Simulation summary

When Ag2S (silver(I) sulfide) in Pn-3m is calculated with r2SCAN+rVV10, the volume is 25.7 Å³ per atom. Measurements on Ag2S (P21/c) find a volume of 18.95 Å³/atom (diffraction). We ran r²SCAN on InGaS2 in I4/mcm and found that its volume is 23.0 Å³ per atom.